Computed values

ordered Al2Si1.5Ge0.5O7 (R-3m, No. 166); HSE06; atomic volume 8.6 A^3/atom
ilmenite NiTiO3, under an applied pressure of 12 GPa; SevenNet-0 (machine-learned potential); atomic volume 9.6 A^3/atom; vs expt.: NiTiO3 (R-3) at ambient pressure: volume = 10.11 Å³/atom (diffraction)
BaSrScTiO6 (F-43m, No. 216); SevenNet-l3i5 (machine-learned potential); atomic volume 13.6 A^3/atom
ordered Hg0.4Cd0.6S0.8Te0.2 (R3m, No. 160), (10-10) in-plane biaxial strain of +0.75%; r2SCAN; atomic volume 27.6 A^3/atom
VMo8 (I4/mmm); HSE03; atomic volume 15.1 A^3/atom
Ga4S4SeTe (C2/m), at 12 GPa; r2SCAN; atomic volume 17.1 A^3/atom
Pt2Mo-type VNi2 (Immm); MEAM (force field) (remark: doubtful: it relaxed to a cell whose proportions differ from the given one's by over 8%); atomic volume 12.1 A^3/atom; vs expt.: volume = 11.57 Å³/atom (diffraction)
Re-Ni-Zn-Cd compound ReNiZn4Cd2 (P4/mmm, No. 123); MACE-MPA-0 (machine-learned potential); atomic volume 15.2 A^3/atom
ordered Mg0.75Zn0.25O (R-3m, No. 166); MACE-MPA-0 (machine-learned potential); atomic volume 9.8 A^3/atom
CO2 (Cc); LDA; atomic volume 7.6 A^3/atom; vs expt.: CO2 (Pa-3): volume = 14.82 Å³/atom (150 K, diffraction)
La-Pd-Zn compound La3Pd4Zn4 (Immm, No. 71); HSE06; atomic volume 20.8 A^3/atom
antiperovskite Ba3SnO (Pm-3m, No. 221), (001) in-plane biaxial strain of -3%; PET-MAD-S 1.6 (machine-learned potential); atomic volume 31.2 A^3/atom; vs expt.: unstrained Ba3SnO (Pm-3m): volume = 32.34 Å³/atom (diffraction)
Co-Ag-Al compound Co3AgAl4 (P4/mmm, No. 123), under an applied pressure of 6 GPa; PET-MAD-S 1.6 (machine-learned potential); atomic volume 12.0 A^3/atom
SrB2PtO6 (R-3), -3.6% biaxial strain in the (0001) plane; SevenNet-0 (machine-learned potential); atomic volume 11.6 A^3/atom
Ag3AsO3 (R3c), -0.75% biaxial strain in the (0001) plane; LDA; atomic volume 13.2 A^3/atom
lithium copper sulfide (LiCu4S4) (P-3m1, No. 164); r2SCAN; atomic volume 15.8 A^3/atom
Yb-Pt compound YbPt5 (P6/mmm, No. 191), [0001] axis strained uniaxially by +1.6%; MACE-MPA-0 (machine-learned potential); atomic volume 18.5 A^3/atom
magnesiochromite (MgCr2O4); r2SCAN (remark: not the ground state); atomic volume 10.4 A^3/atom; vs expt.: volume = 10.33 Å³/atom (diffraction)
Ba-In compound Ba5In (P4/mmm, No. 123); optPBE-vdW; atomic volume 54.2 A^3/atom
chromium rhodium telluride (CrRh2Te4) (C2/m, No. 12); SevenNet-0 (machine-learned potential); atomic volume 23.6 A^3/atom
SnGeSi4 (Cm, No. 8); PBEsol; atomic volume 22.6 A^3/atom
Zr-Ni-Cd compound ZrNi2Cd3 (P6/mmm, No. 191); PBEsol; atomic volume 17.3 A^3/atom
Ag2HfS2Se (C2/m, No. 12), [010] axis strained uniaxially by +2%; PBEsol; atomic volume 21.8 A^3/atom
ordered Pd5AuSe0.5S0.5 (I4/mmm, No. 139); r2SCAN; atomic volume 16.0 A^3/atom
ordered Rb0.5K0.5CuH2 (F-43m, No. 216); r2SCAN; atomic volume 14.1 A^3/atom
Ta-W-Co compound Ta5W4Co (P4/mmm, No. 123); HISS; atomic volume 16.2 A^3/atom
C5H6N2O5 (P-1, No. 2), (001) in-plane biaxial strain of +1.2%; r2SCAN+D3(BJ); atomic volume 9.1 A^3/atom; vs expt.: unstrained C5H6N2O5 (P-1): volume = 9.51 Å³/atom (298 K, diffraction)
Pd10CdGaAs2 (Pmmm), +0.5% biaxial strain in the (100) plane; r2SCAN; atomic volume 15.9 A^3/atom
Ti4NbCN4 (R3m, No. 160); PBEsol; atomic volume 9.7 A^3/atom
La4As2SSe2 (C2/m), -1% uniaxial strain along [010]; PBEsol; atomic volume 27.0 A^3/atom
guanajuatite (Bi2Se3), (001) in-plane biaxial strain of +0.75%; GFN1-xTB (tight binding) (remark: doubtful: it relaxed to a cell whose proportions differ from the given one's by over 8%); atomic volume 25.3 A^3/atom; vs expt.: unstrained Bi2Se3 (Pnma): volume = 28.11 Å³/atom (diffraction)
FeMnPtAu5 (Pmm2); SOGGA; atomic volume 15.6 A^3/atom